Relaxed structures from a DFT study of As on S's site in Sb2S3 (Pnma)

They can include metastable forms and reference structures, such as a clean host or a free molecule. Learned potentials proposed many of the starting structures, and made any amorphous part.

A periodic cell (AsS35Sb24, charge -1), relaxed in r2SCAN+rVV10 with forces of up to 0.10 eV/Å left:
60
Lattice="0 0 -11.2231 0 -11.4668 0 -11.522 0 0" pbc="T T T"
Sb -7.716 -10.268 -11.197
Sb -3.838 -10.271 -11.214
Sb -5.754 -6.915 -10.515
Sb -9.658 -6.857 -10.38
Sb -1.857 -6.854 -10.382
S -9.63 -1.476 -10.189
S -5.783 -1.464 -10.202
S -1.935 -1.48 -10.187
S -9.602 -9.157 -9.451
S -1.929 -9.159 -9.462
S -5.756 -9.121 -9.395
Sb -7.695 -2.554 -8.925
Sb -3.863 -2.558 -8.925
Sb -0.015 -2.631 -8.947
S -7.7 -6.195 -8.691
S -3.815 -6.199 -8.687
S -0.003 -6.204 -8.696
S -0.012 -0.585 -7.425
S -7.688 -0.531 -7.425
S -3.861 -0.534 -7.425
Sb -7.659 -8.216 -7.22
Sb -3.835 -8.223 -7.222
Sb -11.505 -8.422 -6.928
S -9.598 -3.469 -6.644
S -1.926 -3.471 -6.647
S -5.765 -3.445 -6.634
S -9.579 -7.16 -5.872
S -5.742 -7.162 -5.917
S -1.898 -7.161 -5.88
Sb -9.645 -1.172 -5.653
Sb -5.779 -1.164 -5.674
Sb -1.912 -1.181 -5.658
Sb -11.512 -4.571 -4.924
Sb -7.68 -4.57 -4.871
Sb -3.832 -4.57 -4.862
As -0.012 -10.154 -4.695
S -7.684 -10.062 -4.565
S -3.879 -10.06 -4.566
S -7.681 -2.294 -3.899
S -3.848 -2.294 -3.896
S -0.007 -2.278 -3.949
Sb -5.774 -8.979 -3.272
Sb -9.582 -8.934 -3.334
Sb -1.962 -8.932 -3.344
S -9.606 -5.181 -3.133
S -5.755 -5.202 -3.111
S -1.903 -5.183 -3.13
S -5.769 -10.97 -1.736
S -9.593 -10.92 -1.733
S -1.934 -10.919 -1.746
Sb -9.578 -3.172 -1.603
Sb -5.741 -3.171 -1.608
Sb -1.913 -3.174 -1.6
S -7.637 -8.012 -0.951
S -3.891 -8.013 -0.967
S -0.004 -7.995 -0.977
S -11.5 -4.279 -0.353
S -7.665 -4.285 -0.354
S -3.813 -4.291 -0.351
Sb -0.015 -10.251 0

A periodic cell (AsS35Sb24, charge +1), relaxed in r2SCAN+rVV10 with forces of up to 0.15 eV/Å left:
60
Lattice="0 0 -11.2231 0 -11.4668 0 -11.522 0 0" pbc="T T T"
Sb -7.513 -10.154 -11.125
Sb -9.497 -6.869 -10.452
Sb -1.863 -6.891 -10.455
Sb -5.674 -6.842 -10.445
S -9.652 -1.411 -10.224
S -5.819 -1.411 -10.204
S -1.974 -1.441 -10.195
S -5.806 -9.211 -9.499
S -9.544 -9.118 -9.416
S -1.8 -9.141 -9.375
Sb -7.739 -2.519 -8.954
Sb -0.031 -2.519 -8.957
Sb -3.892 -2.534 -8.93
S -11.464 -6.25 -8.653
S -7.623 -6.219 -8.667
S -3.819 -6.32 -8.648
Sb -11.48 -8.386 -7.44
S -7.714 -0.523 -7.402
S -3.877 -0.537 -7.39
S -0.026 -0.534 -7.384
Sb -7.581 -8.276 -7.213
Sb -3.785 -8.345 -7.089
S -9.622 -3.494 -6.66
S -1.948 -3.472 -6.663
S -5.79 -3.455 -6.638
S -9.492 -7.19 -5.952
S -1.818 -7.382 -5.878
S -5.68 -7.183 -5.858
Sb -9.634 -1.23 -5.669
Sb -5.798 -1.196 -5.653
Sb -1.966 -1.225 -5.645
Sb -7.717 -4.555 -4.874
Sb -3.892 -4.577 -4.887
Sb -0.044 -4.595 -4.915
S -7.585 -10.016 -4.541
S -3.813 -10.039 -4.511
As -11.294 -10.348 -4.204
S -7.71 -2.299 -3.874
S -3.866 -2.311 -3.895
S -0.034 -2.339 -3.922
Sb -9.439 -8.566 -3.676
Sb -5.699 -8.868 -3.333
Sb -1.901 -8.856 -3.254
S -9.633 -5.203 -3.136
S -5.776 -5.212 -3.119
S -1.94 -5.237 -3.139
S -10.159 -10.973 -2.304
S -5.693 -10.889 -1.7
S -1.993 -10.925 -1.726
Sb -9.621 -3.199 -1.588
Sb -5.772 -3.2 -1.607
Sb -1.931 -3.243 -1.597
S -11.515 -7.962 -0.988
S -3.796 -7.998 -0.876
S -7.626 -7.943 -0.949
S -7.685 -4.294 -0.326
S -3.855 -4.315 -0.318
S -0.003 -4.315 -0.314
Sb -0.019 -10.283 -0.181
Sb -3.818 -10.319 -0.009

A periodic cell (AsS35Sb24, charge +3), relaxed in r2SCAN+rVV10:
60
Lattice="0 0 -11.2231 0 -11.4668 0 -11.522 0 0" pbc="T T T"
Sb -7.679 -10.323 -11.2
Sb -0.028 -10.43 -11.137
Sb -9.554 -6.914 -10.462
Sb -5.839 -6.89 -10.462
Sb -1.998 -6.828 -10.283
S -9.679 -1.46 -10.263
S -5.81 -1.441 -10.197
S -1.972 -1.444 -10.235
S -5.758 -9.231 -9.577
S -9.641 -9.199 -9.472
S -1.866 -9.18 -9.459
Sb -7.728 -2.518 -8.899
Sb -3.883 -2.528 -8.939
Sb -0.068 -2.512 -8.929
S -7.664 -6.307 -8.73
S -3.859 -6.305 -8.661
S -0.028 -6.277 -8.633
Sb -0.13 -8.433 -7.406
S -7.753 -0.506 -7.407
S -3.872 -0.528 -7.398
S -0.046 -0.493 -7.417
Sb -7.581 -8.416 -7.217
Sb -3.829 -8.389 -7.089
S -5.814 -3.428 -6.68
S -1.958 -3.426 -6.659
S -9.642 -3.399 -6.65
S -9.535 -7.202 -6.062
S -5.742 -7.205 -5.953
S -1.893 -7.381 -5.904
Sb -5.803 -1.17 -5.664
Sb -1.975 -1.184 -5.643
Sb -9.644 -1.149 -5.64
Sb -7.699 -4.457 -4.96
Sb -3.875 -4.583 -4.877
Sb -0.089 -4.561 -4.947
S -7.69 -10.007 -4.615
S -3.864 -10.078 -4.523
S -3.885 -2.299 -3.927
S -0.053 -2.329 -3.907
S -7.729 -2.243 -3.908
Sb -8.613 -7.719 -3.764
Sb -5.768 -9.029 -3.366
S -1.969 -5.264 -3.168
S -9.703 -5.175 -3.181
S -5.792 -5.211 -3.169
As -10.642 -9.311 -2.994
Sb -2.186 -8.895 -3.007
S -9.699 -10.972 -1.841
S -5.833 -11.026 -1.77
S -1.928 -11.046 -1.785
Sb -5.772 -3.252 -1.604
Sb -1.939 -3.254 -1.619
Sb -9.637 -3.217 -1.486
S -11.452 -8.171 -1.152
S -3.796 -8.136 -1.1
S -7.726 -8.022 -0.909
S -7.693 -4.367 -0.323
S -0.031 -4.353 -0.316
S -3.848 -4.335 -0.328
Sb -3.933 -10.441 -0.087

A periodic cell (AsS35Sb24, atomic moments summing to 0.6 μB), relaxed in r2SCAN+rVV10 with forces of up to 0.11 eV/Å left:
60
Lattice="0 0 -11.2231 0 -11.4668 0 -11.522 0 0" pbc="T T T"
Sb -9.587 -6.889 -10.452
Sb -5.75 -6.895 -10.435
Sb -1.921 -6.893 -10.441
S -9.627 -1.45 -10.188
S -1.948 -1.46 -10.188
S -5.788 -1.448 -10.194
S -9.611 -9.156 -9.452
S -5.758 -9.161 -9.415
S -1.903 -9.159 -9.427
Sb -0.018 -2.569 -8.927
Sb -7.703 -2.539 -8.921
Sb -3.862 -2.549 -8.924
S -11.516 -6.217 -8.697
S -7.689 -6.234 -8.672
S -3.824 -6.23 -8.665
S -0.015 -0.555 -7.405
S -7.695 -0.524 -7.4
S -3.861 -0.532 -7.404
Sb -11.495 -8.265 -7.208
Sb -7.655 -8.263 -7.185
Sb -3.83 -8.272 -7.195
S -9.605 -3.462 -6.639
S -1.927 -3.464 -6.646
S -5.767 -3.446 -6.625
S -9.585 -7.178 -5.906
S -5.74 -7.18 -5.897
S -1.879 -7.222 -5.888
Sb -5.777 -1.173 -5.651
Sb -1.934 -1.193 -5.652
Sb -9.625 -1.189 -5.647
Sb -11.518 -4.579 -4.883
Sb -7.678 -4.567 -4.878
Sb -3.841 -4.571 -4.875
As -0.014 -10.141 -4.666
S -7.679 -10.031 -4.551
S -3.892 -10.046 -4.561
S -7.693 -2.297 -3.89
S -3.845 -2.299 -3.895
S -0.009 -2.296 -3.911
Sb -9.579 -8.869 -3.328
Sb -5.776 -8.923 -3.324
Sb -1.979 -8.904 -3.324
S -9.605 -5.206 -3.125
S -5.758 -5.208 -3.119
S -1.913 -5.207 -3.125
S -9.603 -10.904 -1.78
S -1.927 -10.919 -1.767
S -5.761 -10.927 -1.744
Sb -9.59 -3.203 -1.592
Sb -5.749 -3.199 -1.595
Sb -1.908 -3.203 -1.591
S -0.004 -7.995 -0.984
S -7.646 -7.993 -0.933
S -3.862 -7.996 -0.93
S -11.505 -4.306 -0.33
S -7.665 -4.296 -0.33
S -3.822 -4.303 -0.331
Sb -11.52 -10.268 -0.026
Sb -7.686 -10.277 -0.012
Sb -3.846 -10.28 -0.008

A periodic cell (AsS35Sb24, charge +2, atomic moments summing to 0.6 μB), relaxed in r2SCAN+rVV10:
60
Lattice="0 0 -11.2231 0 -11.4668 0 -11.522 0 0" pbc="T T T"
Sb -3.985 -10.182 -11.205
Sb -9.648 -6.904 -10.495
Sb -1.967 -6.903 -10.523
Sb -5.771 -6.858 -10.449
S -9.556 -1.437 -10.155
S -5.721 -1.399 -10.157
S -1.878 -1.417 -10.198
S -5.714 -9.226 -9.556
S -1.981 -9.154 -9.473
S -9.667 -9.143 -9.37
Sb -11.486 -2.526 -8.924
Sb -7.629 -2.537 -8.888
Sb -3.784 -2.52 -8.924
S -7.668 -6.321 -8.697
S -0.066 -6.265 -8.702
S -3.89 -6.245 -8.715
Sb -11.462 -8.393 -7.476
S -11.487 -0.52 -7.352
S -3.754 -0.519 -7.35
Sb -3.96 -8.304 -7.258
S -7.623 -0.529 -7.349
Sb -7.711 -8.314 -7.121
S -9.535 -3.461 -6.624
S -1.85 -3.492 -6.643
S -5.687 -3.441 -6.603
S -2.003 -7.229 -5.982
S -9.681 -7.349 -5.933
S -5.797 -7.172 -5.886
Sb -1.832 -1.241 -5.655
Sb -9.503 -1.217 -5.612
Sb -5.69 -1.182 -5.611
Sb -11.407 -4.614 -4.869
Sb -7.568 -4.566 -4.869
Sb -3.749 -4.542 -4.849
S -7.805 -10.016 -4.494
S -4.042 -10.011 -4.53
As -0.557 -10.401 -3.954
S -11.473 -2.351 -3.882
S -7.62 -2.294 -3.88
S -3.745 -2.268 -3.861
Sb -2.291 -8.421 -3.771
Sb -5.916 -8.857 -3.327
Sb -9.685 -8.978 -3.113
S -9.523 -5.259 -3.109
S -5.689 -5.192 -3.1
S -1.838 -5.203 -3.104
S -1.515 -11.105 -2.049
S -9.586 -11.033 -1.693
S -5.853 -10.909 -1.749
Sb -9.53 -3.255 -1.575
Sb -5.694 -3.195 -1.562
Sb -1.842 -3.195 -1.561
S -7.815 -8.064 -0.993
S -3.88 -7.965 -1.009
S -0.009 -8.04 -0.958
S -11.442 -4.311 -0.282
S -7.598 -4.312 -0.292
S -3.785 -4.289 -0.287
Sb -7.695 -10.369 -0.04
Sb -0.013 -10.341 -0.023

A periodic cell (AsS35Sb24, charge +5), relaxed in r2SCAN+rVV10:
60
Lattice="0 0 -11.2231 0 -11.4668 0 -11.522 0 0" pbc="T T T"
Sb -1.879 -6.774 -10.253
Sb -9.491 -6.731 -10.348
Sb -5.748 -6.71 -10.305
S -1.93 -1.475 -10.207
S -9.639 -1.297 -10.202
S -5.735 -1.326 -10.176
S -5.748 -9.167 -9.787
S -9.615 -9.164 -9.721
S -1.875 -9.08 -9.414
Sb -7.694 -2.408 -8.993
Sb -3.883 -2.563 -8.894
Sb -11.46 -2.495 -8.893
S -7.638 -6.331 -8.649
S -11.407 -6.211 -8.637
S -3.905 -6.227 -8.625
Sb -11.496 -8.375 -7.358
S -3.778 -0.58 -7.32
S -7.685 -0.544 -7.3
S -0.042 -0.51 -7.288
Sb -3.776 -8.412 -7.214
Sb -7.643 -8.482 -6.903
S -1.887 -3.594 -6.743
S -9.578 -3.473 -6.595
S -5.752 -3.527 -6.622
S -1.865 -7.326 -6.032
S -9.581 -7.276 -5.947
S -5.7 -7.247 -5.908
Sb -1.889 -1.403 -5.664
Sb -5.713 -1.251 -5.587
Sb -9.567 -1.218 -5.563
Sb -11.394 -4.633 -5.002
Sb -3.923 -4.615 -5.026
S -3.938 -10.094 -4.756
Sb -7.657 -4.641 -4.821
S -7.6 -9.93 -4.498
As -1.843 -10.452 -4.054
S -3.749 -2.385 -3.96
S -0.07 -2.409 -3.935
S -7.68 -2.359 -3.838
Sb -5.665 -8.803 -3.301
Sb -9.392 -8.769 -3.083
S -9.601 -5.258 -3.112
S -5.711 -5.219 -3.126
S -1.871 -5.269 -3.047
Sb -1.843 -7.695 -2.797
S -1.981 -11.244 -2.013
S -9.687 -10.941 -1.903
S -5.676 -10.924 -1.856
Sb -9.585 -3.21 -1.635
Sb -5.706 -3.189 -1.624
S -7.728 -8.041 -1.302
Sb -1.875 -3.078 -1.189
S -3.71 -7.916 -1.121
S -0.017 -7.893 -1.085
S -7.642 -4.212 -0.345
Sb -3.862 -10.269 -0.153
S -11.446 -4.282 -0.18
S -3.829 -4.302 -0.231
Sb -7.597 -10.313 -0.145
Sb -11.403 -10.25 -0.08

A periodic cell (AsS35Sb24, charge +4, atomic moments summing to 0.6 μB), relaxed in r2SCAN+rVV10 with forces of up to 0.15 eV/Å left:
60
Lattice="0 0 -11.2231 0 -11.4668 0 -11.522 0 0" pbc="T T T"
Sb -9.491 -6.746 -10.383
Sb -1.898 -6.798 -10.307
Sb -5.739 -6.746 -10.304
S -1.935 -1.457 -10.196
S -9.631 -1.313 -10.238
S -5.765 -1.35 -10.223
S -5.782 -9.175 -9.725
S -9.643 -9.148 -9.706
S -1.867 -9.096 -9.421
Sb -7.7 -2.429 -9.007
Sb -11.47 -2.487 -8.915
Sb -3.884 -2.549 -8.92
S -7.654 -6.323 -8.659
S -11.429 -6.233 -8.665
S -3.88 -6.25 -8.623
Sb -11.459 -8.385 -7.369
S -3.818 -0.573 -7.367
S -11.514 -0.5 -7.339
S -7.674 -0.536 -7.34
Sb -3.761 -8.413 -7.186
Sb -7.636 -8.477 -6.944
S -1.892 -3.578 -6.743
S -9.568 -3.458 -6.616
S -5.742 -3.52 -6.631
S -1.834 -7.357 -5.982
S -9.567 -7.281 -5.951
S -5.696 -7.249 -5.913
Sb -1.874 -1.353 -5.683
Sb -9.56 -1.205 -5.598
Sb -5.705 -1.245 -5.614
Sb -11.419 -4.59 -4.982
Sb -3.891 -4.592 -4.997
Sb -7.653 -4.627 -4.835
S -3.873 -10.111 -4.668
S -7.593 -9.907 -4.484
As -1.769 -10.327 -3.857
S -3.791 -2.37 -3.937
S -0.013 -2.367 -3.922
S -7.671 -2.359 -3.849
Sb -5.634 -8.816 -3.302
Sb -9.389 -8.758 -3.066
S -9.593 -5.269 -3.116
S -5.72 -5.251 -3.13
S -1.853 -5.109 -3.088
Sb -1.952 -7.689 -2.825
S -2.006 -11.251 -1.864
S -9.69 -10.938 -1.91
S -5.69 -10.918 -1.822
Sb -9.574 -3.221 -1.637
Sb -5.711 -3.213 -1.642
S -7.725 -8.04 -1.262
Sb -1.87 -3.103 -1.309
S -3.736 -7.996 -1.055
S -0.085 -7.93 -1.148
S -7.643 -4.252 -0.335
S -3.815 -4.312 -0.27
S -11.454 -4.29 -0.222
Sb -11.434 -10.274 -0.091
Sb -7.61 -10.309 -0.102
Sb -3.875 -10.346 -0.069

A periodic cell (AsS35Sb24, charge -1), relaxed in r2SCAN+rVV10 with forces of up to 0.12 eV/Å left:
60
Lattice="0 0 -11.2231 0 -11.4668 0 -11.522 0 0" pbc="T T T"
Sb -9.64 -6.93 -10.628
Sb -1.873 -6.921 -10.619
Sb -5.752 -6.845 -10.324
S -9.61 -1.456 -10.158
S -5.789 -1.461 -10.159
S -1.963 -1.455 -10.16
S -9.586 -9.131 -9.485
S -1.923 -9.133 -9.493
S -5.759 -9.158 -9.449
Sb -7.702 -2.576 -8.901
Sb -3.865 -2.571 -8.907
Sb -0.021 -2.549 -8.907
S -11.514 -6.218 -8.786
S -7.621 -6.199 -8.645
S -3.884 -6.204 -8.647
S -7.691 -0.55 -7.385
S -3.858 -0.549 -7.384
S -0.013 -0.53 -7.386
Sb -11.504 -8.202 -7.261
Sb -7.667 -8.224 -7.198
Sb -3.815 -8.228 -7.183
S -9.609 -3.451 -6.614
S -5.765 -3.457 -6.595
S -1.92 -3.449 -6.613
S -9.594 -7.156 -5.923
S -1.878 -7.147 -5.921
S -5.73 -7.209 -5.834
Sb -9.61 -1.181 -5.633
Sb -5.779 -1.162 -5.626
Sb -1.939 -1.178 -5.636
Sb -7.667 -4.561 -4.866
Sb -3.851 -4.559 -4.869
Sb -11.52 -4.567 -4.845
S -7.67 -10.103 -4.6
S -3.889 -10.096 -4.592
S -0.013 -10.032 -4.555
S -7.696 -2.292 -3.878
S -3.841 -2.291 -3.877
S -0.004 -2.293 -3.871
Sb -5.781 -8.988 -3.373
Sb -9.619 -8.968 -3.267
Sb -1.922 -8.968 -3.266
S -9.596 -5.204 -3.098
S -5.757 -5.189 -3.109
S -1.916 -5.203 -3.099
S -9.583 -10.999 -1.768
S -5.762 -10.97 -1.751
S -1.939 -10.99 -1.758
Sb -9.58 -3.181 -1.584
Sb -5.748 -3.169 -1.581
Sb -1.915 -3.179 -1.59
As -0.001 -7.916 -1.171
S -7.678 -8.023 -1.027
S -3.839 -8.023 -1.022
S -11.506 -4.262 -0.311
S -7.655 -4.29 -0.329
S -3.83 -4.287 -0.331
Sb -7.679 -10.268 -0.028
Sb -3.848 -10.265 -0.014
Sb 0.001 -10.285 -0.025

A periodic cell (AsS35Sb24, charge +1), relaxed in r2SCAN+rVV10 with forces of up to 0.10 eV/Å left:
60
Lattice="0 0 -11.2231 0 -11.4668 0 -11.522 0 0" pbc="T T T"
Sb -7.841 -10.146 -11.098
Sb -0.396 -10.494 -10.935
Sb -9.6 -6.869 -10.509
Sb -5.769 -6.878 -10.494
Sb -1.981 -6.973 -10.263
S -5.764 -1.451 -10.196
S -1.943 -1.516 -10.187
S -9.593 -1.447 -10.2
S -5.785 -9.162 -9.472
S -9.585 -9.103 -9.38
S -2.033 -9.279 -9.348
Sb -11.497 -2.571 -8.913
Sb -3.877 -2.579 -8.909
Sb -7.687 -2.548 -8.925
S -3.758 -6.306 -8.652
S -0.064 -6.261 -8.667
S -7.611 -6.197 -8.695
S -11.508 -0.543 -7.417
S -7.658 -0.533 -7.41
S -3.823 -0.548 -7.396
Sb -7.592 -8.284 -7.335
Sb -0.055 -8.31 -7.193
Sb -3.819 -8.359 -6.959
S -9.573 -3.454 -6.657
S -5.727 -3.448 -6.629
S -1.891 -3.443 -6.632
S -9.57 -7.166 -6.042
S -5.71 -7.147 -5.917
S -1.876 -7.201 -5.83
Sb -9.57 -1.194 -5.67
Sb -5.728 -1.176 -5.644
Sb -1.907 -1.185 -5.65
Sb -3.822 -4.552 -4.875
Sb -11.506 -4.544 -4.868
Sb -7.639 -4.537 -4.868
S -7.693 -10.065 -4.637
S -11.472 -9.994 -4.604
S -3.896 -10.026 -4.541
S -11.501 -2.285 -3.887
S -7.655 -2.281 -3.89
S -3.807 -2.284 -3.89
Sb -9.533 -8.634 -3.788
Sb -5.777 -8.926 -3.333
Sb -1.806 -8.947 -3.15
S -9.561 -5.184 -3.126
S -5.729 -5.202 -3.126
S -1.882 -5.229 -3.126
S -5.916 -10.951 -1.807
S -1.989 -11.057 -1.726
S -9.898 -10.273 -1.608
Sb -9.562 -3.192 -1.573
Sb -5.702 -3.203 -1.577
Sb -1.872 -3.229 -1.595
As -11.199 -8.389 -1.175
S -3.875 -8.089 -1.036
S -7.662 -7.882 -0.879
S -11.461 -4.331 -0.334
S -7.626 -4.306 -0.325
S -3.783 -4.331 -0.324
Sb -4.083 -10.373 -0.138

A periodic cell (AsS35Sb24, atomic moments summing to 0.6 μB), relaxed in r2SCAN+rVV10:
60
Lattice="0 0 -11.2231 0 -11.4668 0 -11.522 0 0" pbc="T T T"
Sb -1.877 -6.87 -10.526
Sb -9.557 -6.927 -10.446
Sb -5.73 -6.896 -10.441
S -5.789 -1.45 -10.176
S -9.614 -1.441 -10.17
S -1.963 -1.441 -10.172
S -9.611 -9.182 -9.465
S -5.761 -9.181 -9.487
S -1.914 -9.117 -9.486
Sb -7.704 -2.556 -8.92
Sb -3.862 -2.55 -8.912
Sb -0.023 -2.534 -8.924
S -7.66 -6.251 -8.69
S -11.491 -6.223 -8.741
S -3.91 -6.208 -8.678
S -7.687 -0.55 -7.378
S -3.857 -0.537 -7.376
S -0.014 -0.53 -7.381
Sb -11.518 -8.254 -7.236
Sb -7.679 -8.296 -7.166
Sb -3.837 -8.241 -7.21
S -9.609 -3.455 -6.613
S -5.761 -3.456 -6.591
S -1.928 -3.455 -6.614
S -9.587 -7.193 -5.93
S -5.769 -7.186 -5.897
S -1.907 -7.169 -5.931
Sb -9.61 -1.19 -5.631
Sb -5.782 -1.17 -5.615
Sb -1.93 -1.185 -5.641
Sb -7.676 -4.574 -4.867
Sb -3.851 -4.565 -4.862
Sb -0.003 -4.578 -4.849
S -7.642 -10.066 -4.608
S -3.87 -10.027 -4.585
S -0.014 -10.045 -4.584
S -7.696 -2.305 -3.876
S -3.845 -2.305 -3.86
S -0.006 -2.308 -3.871
Sb -9.617 -8.954 -3.321
Sb -1.89 -8.977 -3.294
Sb -5.765 -8.942 -3.343
S -9.602 -5.226 -3.103
S -5.766 -5.217 -3.106
S -1.915 -5.219 -3.093
S -9.588 -10.975 -1.801
S -1.939 -10.983 -1.784
S -5.757 -10.942 -1.765
Sb -9.596 -3.208 -1.589
Sb -5.756 -3.205 -1.585
Sb -1.916 -3.197 -1.588
As -11.514 -7.816 -1.198
S -7.695 -8.026 -1
S -3.829 -8.015 -1.008
S -11.512 -4.273 -0.293
S -7.676 -4.307 -0.314
S -3.834 -4.296 -0.317
Sb -0.014 -10.252 -0.088
Sb -7.689 -10.304 -0.039
Sb -3.859 -10.276 -0.006

A periodic cell (AsS35Sb24, charge +3), relaxed in r2SCAN+rVV10 with forces of up to 0.17 eV/Å left:
60
Lattice="0 0 -11.2231 0 -11.4668 0 -11.522 0 0" pbc="T T T"
Sb -7.761 -10.312 -11.182
Sb -3.927 -10.334 -11.221
Sb -5.814 -7.002 -10.61
Sb -9.649 -7.038 -10.262
Sb -1.962 -7.017 -10.255
S -9.586 -1.484 -10.176
S -1.916 -1.45 -10.171
S -5.76 -1.432 -10.237
S -5.808 -9.215 -9.522
S -9.649 -9.303 -9.399
S -1.984 -9.248 -9.33
Sb -7.654 -2.686 -9.123
Sb -3.836 -2.658 -9.11
S -7.773 -6.266 -8.762
Sb -11.514 -2.509 -8.821
S -3.837 -6.251 -8.739
S -0.024 -6.269 -8.583
S -7.603 -0.662 -7.398
S -3.856 -0.642 -7.404
S -11.492 -0.521 -7.344
Sb -3.846 -8.298 -7.167
Sb -7.711 -8.273 -7.103
Sb -0.02 -8.346 -7.101
S -9.564 -3.471 -6.63
S -1.898 -3.462 -6.622
S -5.706 -3.565 -6.465
S -5.807 -7.064 -5.954
S -1.945 -7.251 -5.857
S -9.619 -7.203 -5.842
Sb -5.718 -1.096 -5.76
Sb -9.547 -1.183 -5.612
Sb -1.875 -1.165 -5.608
Sb -11.466 -4.468 -5.143
Sb -7.483 -4.607 -4.874
Sb -3.893 -4.555 -4.897
S -0.041 -10.142 -4.616
S -7.714 -10.006 -4.572
S -3.919 -10.002 -4.599
S -11.491 -2.295 -3.939
S -7.723 -2.384 -3.772
S -3.697 -2.372 -3.752
Sb -1.92 -9.066 -3.277
Sb -9.691 -9.04 -3.297
Sb -5.798 -8.941 -3.24
S -5.703 -5.194 -3.08
S -9.671 -5.21 -2.988
S -1.757 -5.245 -2.944
S -1.978 -11.076 -1.804
S -9.668 -11.025 -1.776
S -5.802 -10.969 -1.758
As -11.469 -6.031 -1.718
Sb -9.449 -3.003 -1.673
Sb -5.702 -3.074 -1.618
Sb -1.95 -3.017 -1.639
S -7.756 -8.054 -0.988
S -3.843 -8.069 -0.998
S -7.62 -4.198 -0.365
S -11.436 -4.266 -0.288
S -3.789 -4.199 -0.344
Sb -0.079 -10.181 -0.239

A periodic cell (AsS35Sb24, charge +2, atomic moments summing to 0.5 μB), relaxed in r2SCAN+rVV10:
60
Lattice="0 0 -11.2231 0 -11.4668 0 -11.522 0 0" pbc="T T T"
Sb -5.752 -6.983 -10.642
Sb -9.577 -6.895 -10.267
Sb -1.93 -6.903 -10.247
S -5.788 -1.403 -10.211
S -9.595 -1.391 -10.132
S -1.979 -1.391 -10.114
S -5.758 -9.174 -9.513
S -9.61 -9.2 -9.413
S -1.904 -9.195 -9.382
Sb -7.681 -2.573 -9.026
Sb -3.882 -2.576 -9.013
Sb -0.022 -2.524 -8.894
S -3.771 -6.251 -8.687
S -7.728 -6.243 -8.706
S -11.516 -6.252 -8.543
S -7.629 -0.638 -7.316
S -3.915 -0.631 -7.32
S -0.009 -0.536 -7.322
Sb -11.496 -8.389 -7.184
Sb -7.653 -8.322 -7.19
Sb -3.831 -8.346 -7.187
S -9.589 -3.492 -6.595
S -1.941 -3.492 -6.603
S -5.757 -3.588 -6.476
S -5.738 -7.136 -5.981
S -9.563 -7.264 -5.878
S -1.901 -7.295 -5.862
Sb -9.63 -1.209 -5.583
Sb -5.778 -1.158 -5.597
Sb -1.931 -1.213 -5.586
Sb -11.52 -4.516 -5.056
Sb -7.59 -4.596 -4.886
Sb -3.95 -4.603 -4.904
S -7.641 -10.069 -4.622
S -3.897 -10.059 -4.639
S -0.007 -10.085 -4.612
S -0.009 -2.327 -3.911
S -7.75 -2.403 -3.792
S -3.765 -2.419 -3.788
Sb -9.64 -8.883 -3.489
Sb -1.891 -8.883 -3.483
Sb -5.76 -8.955 -3.349
S -5.757 -5.249 -3.078
S -9.763 -5.264 -2.95
S -1.722 -5.31 -2.936
As -11.493 -6.594 -2.177
S -9.639 -10.909 -1.806
S -5.759 -10.936 -1.775
S -1.908 -10.946 -1.817
Sb -5.744 -3.17 -1.621
Sb -1.859 -3.147 -1.456
Sb -9.63 -3.126 -1.449
S -7.69 -7.991 -0.988
S -3.824 -7.998 -0.993
Sb -0.036 -10.038 -0.343
S -3.811 -4.254 -0.285
S -7.674 -4.248 -0.291
S -11.504 -4.163 -0.098
Sb -7.714 -10.272 -0.019
Sb -3.847 -10.284 -0.043

A periodic cell (AsS35Sb24, charge +5), relaxed in r2SCAN+rVV10:
60
Lattice="0 0 -11.2231 0 -11.4668 0 -11.522 0 0" pbc="T T T"
Sb -7.72 -10.316 -11.199
Sb -3.857 -10.315 -11.207
Sb -0.029 -10.787 -11.024
Sb -5.772 -7.02 -10.646
S -5.79 -1.442 -10.262
Sb -9.619 -6.931 -10.247
Sb -1.912 -6.914 -10.239
S -9.638 -1.575 -10.163
S -1.924 -1.54 -10.162
S -9.731 -9.27 -9.516
S -1.814 -9.253 -9.52
S -5.769 -9.173 -9.453
Sb -7.651 -2.702 -9.125
Sb -3.9 -2.667 -9.119
S -7.809 -6.303 -8.697
S -3.724 -6.281 -8.694
Sb -0.025 -2.617 -8.73
S -0.009 -6.267 -8.552
S -7.631 -0.672 -7.415
S -3.887 -0.654 -7.42
S -0.002 -0.556 -7.363
Sb -3.83 -8.353 -7.17
Sb -11.52 -8.385 -7.085
Sb -7.688 -8.355 -7.141
S -9.598 -3.476 -6.641
S -1.923 -3.474 -6.63
S -5.732 -3.584 -6.488
S -5.755 -7.187 -6.005
S -9.599 -7.253 -5.831
S -1.914 -7.275 -5.823
Sb -5.758 -1.113 -5.802
Sb -9.581 -1.185 -5.61
Sb -1.916 -1.174 -5.611
Sb -11.506 -4.472 -5.142
Sb -7.531 -4.598 -4.897
Sb -3.944 -4.586 -4.888
S -0.025 -10.124 -4.613
S -7.754 -10.04 -4.469
S -3.803 -10.023 -4.474
S -11.52 -2.3 -3.945
S -7.751 -2.397 -3.803
S -3.731 -2.398 -3.761
Sb -9.672 -8.9 -3.437
Sb -1.882 -8.887 -3.431
Sb -5.769 -8.927 -3.138
S -5.747 -5.233 -3.101
S -9.696 -5.213 -2.971
S -1.784 -5.245 -2.944
S -5.775 -10.98 -1.739
As -11.492 -5.999 -1.749
Sb -2 -3.019 -1.673
S -9.749 -10.829 -1.64
S -1.807 -10.837 -1.641
Sb -5.736 -3.119 -1.613
Sb -9.469 -3.011 -1.648
S -7.676 -8.032 -0.975
S -3.874 -8.039 -0.995
S -7.653 -4.233 -0.352
S -3.814 -4.221 -0.354
S -11.452 -4.259 -0.31
